First-principles data

Within GGA-PBEsol, the cesium zinc indium chloride CsZnInCl6 (P312, #149) is found to have an electron effective mass of 0.70 mₑ. the cesium sodium calcium hydride CsNaCaH4 (I4mm, #107) was studied in PBEsol+D3(BJ), where its volume equals 18.3 Å3/atom. Within PET-MAD-S 1.6 (machine-learned potential), the indium gallium aluminum nitride In3GaAlN5 (R3m, #160) is found to have a volume of 13.7 Å3/atom. Within r²SCAN, the gallium aluminum antimonide Ga7AlSb8 (R3m, #160) is found to have a calculated band gap of 0.48 eV. Cs2TlPO4 (Imm2, #44) was studied in AM05 (remark: doubtful), where its electron effective mass equals 0.90 mₑ. Within r²SCAN, intermetallic LiScNiPb (F-43m, #216) (remark: doubtful) is found to have a static dielectric constant of 30.7. Within HISS, intermetallic AlAu3 (Pm-3m, #221) is found to have a calculated band gap of 0.00 eV. Within r2SCAN+D3(BJ), orthorhombic antimony(III) selenide (-3% biaxial strain in the (010) plane, other dimensions held) (remark: without LO-TO splitting) is found to have a maximum zone-center phonon frequency (no LO-TO splitting) of 229 1/cm. In experiments on Sb2Se3 (Pnma), the highest zone-centre phonon is 213 cm⁻¹ (at 300 K, by Raman spectroscopy, on a single crystal). Al3P2Sb (P-4m2, #115) was studied in r2SCAN+SOC, where its calculated Eg^dir equals 0.781 eV. Within GGA-PBEsol, Be2SnGeP4 (I-4, #82) is found to have a hole effective mass (harmonic mean over directions) of 0.239 mₑ, a Hill shear modulus of 57.15 GPa, a Hill Young's modulus EH of 139.6 GPa, an elastic stiffness constant C11 of 138.9 GPa and an elastic stiffness constant C12 of 56.26 GPa. ottemannite (ditin trisulfide) (+1.5% uniaxial strain along [010], other dimensions held) was studied in PBEsol0, where its minimum optical phonon frequency ω_min at the Γ point (imaginary modes negative) equals 29.48 1/cm. Within GGA-PBEsol, the strontium cadmium indium germanide SrCdIn2Ge (I4mm, #107) is found to have a formation energy of -0.31 eV atom⁻¹. Within GGA-PBEsol, NiSiO3 (nickel metasilicate) (R-3, #148) (-0.75% uniaxial strain along [0001]) is found to have a magnetic moment per atom of 0.40 μB/atom. intermetallic ScZrRuZn (F-43m, #216) was studied in mBEEF, where its formation energy equals -0.50 eV atom⁻¹. Ga2O3 (P63/mmc) was studied in HSEsol (remark: doubtful: it includes the strain energy of another functional's geometry), where its relative total energy (C2/m phase taken as zero) equals 81.82 meV/atom. the gallium aluminum nitride Ga3AlN4 (I-42m, #121) (-3% uniaxial strain along [001]) was studied in B1WC, where its calculated band gap equals 3.50 eV. In the lab, Ga3AlN4 (alloy, P63mc) shows a band gap of 3.95 eV (film, 106 nm, 300 K, spectroscopic ellipsometry). L21 MnCo2Al was studied in HSE (remark: doubtful; without LO-TO splitting), where its maximum zone-center phonon frequency (no LO-TO splitting) equals 292 1/cm. LuGaB2O6 (R-3) was studied in TM, where its hole effective mass (harmonic mean over directions) equals 1.858 mₑ and its mixing energy relative to LuBO3 and GaBO3 in the R-3c structure equals -2.346 meV/atom. BaZn2GaSn (I4mm) was studied in GGA-PBEsol, where its calculated band gap equals 0.00 eV. Within HSE06+D3(BJ), In2Se2S (Cm, #8) is found to have a minimum optical phonon frequency ω_min at the Γ point (imaginary modes negative) of 36.42 1/cm. InAlAsBi (P2221) was studied in r2SCAN+D3(BJ) (remark: doubtful: it includes the strain energy of another functional's geometry), where its formation energy equals -0.19 eV atom⁻¹. Within SevenNet-0 (machine-learned potential), NaBaBO3 (C2/m, #12) is found to have a volume of 14.1 Å3/atom. Measurements on it find a volume of 13.51 Å³/atom (diffraction). Within LDA, intermetallic Ni2AuPb (Fm-3m, #225) is found to have a volume of 14.5 Å3/atom. the rubidium lithium zinc fluoride RbLiZnF6 (P312, #149) (+0.75% uniaxial strain along [0001]) was studied in HSE, where its volume equals 16.0 Å3/atom. Within r²SCAN, intermetallic TiPtNiZn (I-4m2, #119) is found to have a volume of 13.5 Å3/atom. Within GGA-PBEsol, In3AlP3As (Amm2, #38) is found to have a formation energy of -0.28 eV atom⁻¹. Within SOGGA, the strontium scandium tantalum oxide Sr2ScTaO6 (P4/mmm, #123) is found to have a volume of 13.2 Å3/atom. Ga5P2As2Sb (Imm2) was studied in GGA-PBEsol, where its electron effective mass equals 0.05 mₑ. Within PET-OMat-S (machine-learned potential), intermetallic SrLaNi4 (F-43m, #216) (remark: without LO-TO splitting) is found to have a maximum zone-center phonon frequency (no LO-TO splitting) of 195 1/cm. Pb4SnSe2Te3 (R3m, #160) was studied in LDA (remark: doubtful), where its hole effective mass (harmonic mean over directions) equals 0.116 mₑ. Within HSE, the niobium ruthenium silicide NbRuSi (P4/nmm, #129) is found to have a formation energy of -0.67 eV atom⁻¹. Within GGA-PBEsol, intermetallic TiNi3Al2 (P4/mmm, #123) (remark: without LO-TO splitting) is found to have a maximum zone-center phonon frequency (no LO-TO splitting) of 338 1/cm.